DFT-PBEsol run on Nb5Se4 in I4/m, no. 87 finished: a-axis lattice constant = 9.856 Å, cell parameter along the c axis = 3.398 Å [lab value: a = 9.852 Å (298 K, powder X-ray diffraction)]
DFT (r2SCAN) run on MgCdZn4O6 in P3m1, no. 156, manganese substitutional on zinc (site 2 of 4), 6.25% Mn-doped finished: a-axis lattice constant = 3.297 Å, cell parameter along the c axis = 16.09 Å, mean distance between the dopant and its 4 nearest neighbours = 2.046 Å, ΔV/V (per-atom volumes) = 0.498 %
PBE+D3(BJ) run on molybdenite (moly disulfide) in P6_3/mmc, no. 194 finished: a-axis lattice constant = 3.148 Å, cell parameter along the c axis = 12.07 Å [lab value: a = 3.15, c = 12.3 Å (2H)]
DFT (r2SCAN) run on BaSe2 (barium diselenide) in C2/c, no. 15 finished: a-axis lattice constant = 9.817 Å, lattice parameter b = 4.971 Å, cell parameter along the c axis = 9.398 Å, ρ = 4.846 g/cm3, mean nearest-neighbour distance = 2.708 Å, angle β between the conventional lattice vectors a and c = 118.1 deg [lab value: a = 9.82, b = 4.929, c = 9.335 Å (powder, Guinier X-ray diffraction, on the paper's own axes), density 4.94 g/cm³ (ThC2 type, X-ray diffraction)]
DFT-PBEsol run on La3Al11 in C2/m, no. 12, scandium substitutional on lanthanum (site 2 of 2), 1/6 substitution finished: a-axis lattice constant = 13.66 Å, lattice parameter b = 10.01 Å, cell parameter along the c axis = 4.351 Å, mean distance between the dopant and its 16 nearest neighbours = 3.280 Å, ΔV/V (per-atom volumes) = -2.102 %
r2SCAN+rVV10 run on NbWSSe3 in P3m1, no. 156, arsenic substitutional on selenium (site 3 of 6), 4.17% As-doped finished: a-axis lattice constant = 3.353 Å, cell parameter along the c axis = 25.62 Å, mean distance between the dopant and its 3 nearest neighbours = 2.535 Å, ΔV/V (per-atom volumes) = 0.007 %
DFT (r2SCAN) run on rock salt lithium bromide in Fm-3m, no. 225 finished: a-axis lattice constant = 5.480 Å [lab value: a = 5.501 Å (NaCl structure, 299 K)]
DFT (r2SCAN) run on PtBiSb in R3, no. 146 finished: a-axis lattice constant = 9.382 Å, cell parameter along the c axis = 11.52 Å
DFT (LDA) run on CoNiIn2 in P4/mmm, no. 123 finished: a-axis lattice constant = 3.041 Å, cell parameter along the c axis = 6.184 Å
DFT-PBE run on Fe2Pt3Pd3 in P4mm, no. 99 finished: a-axis lattice constant = 3.897 Å, cell parameter along the c axis = 7.797 Å
DFT (r2SCAN) run on Li2PtH4 in I4/mmm finished: a-axis lattice constant = 4.770 Å, cell parameter along the c axis = 5.750 Å
DFT (r2SCAN) run on HfTiO4 in P21/m finished: a-axis lattice constant = 6.090 Å, lattice parameter b = 3.593 Å, cell parameter along the c axis = 6.806 Å
DFT (r2SCAN) run on Ba2ZrTaO6 in Cmmm, no. 65 finished: a-axis lattice constant = 5.869 Å, lattice parameter b = 5.870 Å, cell parameter along the c axis = 8.309 Å
DFT (r2SCAN) run on β-Si3N4 in P63/m, In substituting for Si, 1 in 12 finished: a-axis lattice constant = 7.704 Å, cell parameter along the c axis = 2.954 Å, mean distance between the dopant and its 4 nearest neighbours = 2.020 Å, ΔV/V (per-atom volumes) = 5.000 %
rev-vdW-DF2 run on ordered W0.5Mo0.5Se0.5Te1.5 in P3m1, no. 156, bismuth substitutional on tungsten, 1/4 substitution finished: a-axis lattice constant = 3.491 Å, cell parameter along the c axis = 14.44 Å, mean distance between the dopant and its 6 nearest neighbours = 3.084 Å, ΔV/V (per-atom volumes) = 5.323 %
DFT (r2SCAN) run on ordered Ga0.8Al0.2As in Cm, no. 8 finished: a-axis lattice constant = 6.945 Å, lattice parameter b = 4.011 Å, cell parameter along the c axis = 16.51 Å
DFT-PBEsol run on Ba2ZrPbO6 in Fm-3m, no. 225 finished: a-axis lattice constant = 8.466 Å
DFT-PBEsol run on Sn3Si7 in R3m finished: a-axis lattice constant = 4.077 Å, cell parameter along the c axis = 50.03 Å
rVV10 run on MnTaSe2Te2 in P-6m2, no. 187, lead substitutional on manganese, 1/4 substitution (remark: not the ground state) finished: a-axis lattice constant = 3.620 Å, cell parameter along the c axis = 13.48 Å, mean distance between the dopant and its 6 nearest neighbours = 3.038 Å, ΔV/V (per-atom volumes) = 4.749 %
rev-vdW-DF2 run on GeSb2S4 in R3m, no. 160, gallium substitutional on germanium, 1/4 substitution finished: a-axis lattice constant = 3.884 Å, cell parameter along the c axis = 37.95 Å, mean distance between the dopant and its 3 nearest neighbours = 2.260 Å, ΔV/V (per-atom volumes) = 1.606 %
rev-vdW-DF2 run on Ge2InSbTe5 in P3m1, no. 156 finished: a-axis lattice constant = 4.235 Å, cell parameter along the c axis = 17.26 Å
DFT-PBE run on In5GaN6 in Pmm2 finished: a-axis lattice constant = 3.502 Å, lattice parameter b = 10.56 Å, cell parameter along the c axis = 4.965 Å
DFT-PBE run on ordered Ba0.5Sr0.5TiO3 in P4mm, no. 99 finished: a-axis lattice constant = 3.967 Å, cell parameter along the c axis = 8.195 Å
PBE+D3(BJ) run on Pt3Se4S2 in R3, no. 146 finished: a-axis lattice constant = 6.418 Å, cell parameter along the c axis = 14.34 Å
DFT-PBEsol run on AuGaAl in I-4m2, no. 119, (001) biaxial strain, ε∥ = +4.5% finished: a-axis lattice constant = 4.450 Å
DFT (r2SCAN) run on Th2Ag in I4/mcm, no. 140 finished: a-axis lattice constant = 7.610 Å, cell parameter along the c axis = 5.809 Å, ρ = 11.29 g/cm3, mean nearest-neighbour distance = 3.119 Å, shortest interatomic distance = 2.905 Å [lab value: a = 7.56, c = 5.84 Å (CuAl2 type)]
DFT-PBE run on Zr4CN3 in Pmmm, B substituting for C, 1 in 4 finished: a-axis lattice constant = 3.283 Å, lattice parameter b = 4.624 Å, cell parameter along the c axis = 6.562 Å, mean distance between the dopant and its 6 nearest neighbours = 2.326 Å, ΔV/V (per-atom volumes) = 0.709 %
DFT-PBEsol run on TaSiAs in P4/nmm finished: a-axis lattice constant = 3.480 Å, cell parameter along the c axis = 7.850 Å [lab value: a = 3.499, c = 7.857 Å (diffraction)]
r2SCAN+D3(BJ) run on CdPSe3 in R-3, no. 148 finished: a-axis lattice constant = 6.516 Å, cell parameter along the c axis = 20.19 Å, ρ = 5.104 g/cm3, mean nearest-neighbour distance = 2.315 Å, average nearest-neighbor distance around P (CN = 4) = 2.208 Å [lab value: a = 6.49 Å (rhombohedral), density 5.03 g/cm³ (rhombohedral, experimental density)]
r2SCAN+D3(BJ) run on ordered W0.75Mo0.25S2 in Pmm2, no. 25, iron substitutional on tungsten (site 2 of 3), 1/6 substitution finished: a-axis lattice constant = 3.172 Å, lattice parameter b = 12.30 Å, cell parameter along the c axis = 5.495 Å, mean distance between the dopant and its 6 nearest neighbours = 2.358 Å, ΔV/V (per-atom volumes) = -0.376 %
DFT-PBEsol run on rhombohedral sodium hexafluoroarsenate(V) in R-3, no. 148 finished: a-axis lattice constant = 5.297 Å, cell parameter along the c axis = 14.22 Å [lab value: a = 5.336, c = 13.979 Å (powder XRD)]
DFT (r2SCAN) run on WTiSi2 in P-6m2, no. 187, gallium substitutional on silicon, 25% Ga-doped finished: a-axis lattice constant = 2.917 Å, cell parameter along the c axis = 8.151 Å, mean distance between the dopant and its 12 nearest neighbours = 2.835 Å, ΔV/V (per-atom volumes) = 1.212 %